Computed values

Calculations on LaNiIn4 (space group No. 63) with DFT-PBE yield a lattice constant a of 4.535 Å, a cell parameter along the b axis of 17.02 Å and a unit-cell edge length c of 7.300 Å. Experimentally, it has a = 4.482, b = 16.895, c = 7.221 Å (X-ray diffraction, on the paper's own axes).
With DFT-PBE, we obtain for MgSiO3 (space group R3c) (-2.4% biaxial strain in the (0001) plane) a lattice constant a of 4.760 Å, a unit-cell edge length c of 12.74 Å, a mass per unit volume of 4.000 g/cm3, a ⟨d_NN⟩ of 1.797 Å, a d_min(O–first shell) of 1.753 Å and a distance from oxygen to the furthest atom in its first coordination sphere of 2.102 Å. In the lab, unstrained MgSiO3 (enstatite, Pbca) shows a density of 3.19 g/cm³ (initial density before shock).
With DFT-PBE, we obtain for NiCuAl2 (space group No. 123) (under biaxial strain of +4.5% in the (001) plane) a lattice constant a of 3.060 Å, a unit-cell edge length c of 5.606 Å, a mass per unit volume of 5.575 g/cm3, a ⟨d_NN⟩ of 2.563 Å, a d_min(Al–first shell) of 2.548 Å and a distance from aluminum to the furthest atom in its first coordination sphere of 3.060 Å.
With DFT-r2SCAN, we obtain for Ge5STe4 (space group No. 8) (under biaxial strain of -1.2% in the (001) plane) a lattice constant a of 7.650 Å, a cell parameter along the b axis of 4.071 Å, a unit-cell edge length c of 16.95 Å, a mass per unit volume of 5.725 g/cm3, a ⟨d_NN⟩ of 2.705 Å and a d_min(Te–first shell) of 2.796 Å.
Calculations on Ca2ZrHfO6 (space group No. 123) with DFT-PBE yield a lattice constant a of 5.826 Å, a unit-cell edge length c of 4.119 Å, a mass per unit volume of 5.295 g/cm3, a ⟨d_NN⟩ of 2.226 Å and a minimum pair distance r_min around Zr sites of 2.060 Å.
Calculations on rutile MgF2 (space group P42/mnm) with DFT-PBE yield a lattice constant a of 4.684 Å, a unit-cell edge length c of 3.084 Å, a mass per unit volume of 3.058 g/cm3, a ⟨d_NN⟩ of 2.010 Å, a d_min(Mg–first shell) of 2.010 Å and a distance from magnesium to the furthest atom in its first coordination sphere of 2.019 Å. Experimentally, MgF2 (P42/mnm) has a = 4.623, c = 3.052 Å (rutile, tetragonal, 300 K, synchrotron powder XRD) and a density of 3.18 g/cm³ (Irtran 1).
Calculations on rock-salt SrTe (space group Fm-3m) with DFT-PBEsol yield a lattice constant a of 6.614 Å, a mass per unit volume of 4.940 g/cm3, a ⟨d_NN⟩ of 3.307 Å, a d_min(Sr–first shell) of 3.307 Å and a distance from strontium to the furthest atom in its first coordination sphere of 3.307 Å. When it is measured, a = 6.66 Å (cF8) and the density is 4.83 g/cm³ (rock-salt).
With DFT-PBE, we obtain for CoFe (space group No. 187) (remark: not the ground state) a lattice constant a of 2.500 Å, a unit-cell edge length c of 4.190 Å, a mass per unit volume of 8.406 g/cm3, a ⟨d_NN⟩ of 2.500 Å, a d_min(Fe–first shell) of 2.500 Å and a distance from iron to the furthest atom in its first coordination sphere of 2.544 Å. In experiments on CoFe (wairauite, Pm-3m), the density is 8.23 g/cm³ (calculated from X-ray cell).